First-principles data

At the BEEF-vdW level, 2H-WSe2 (P63/mmc) shows a computed least direct gap of 1.48 eV. Experimentally, it has a smallest direct gap of 1.69 eV (0 K, reflectance of the A exciton).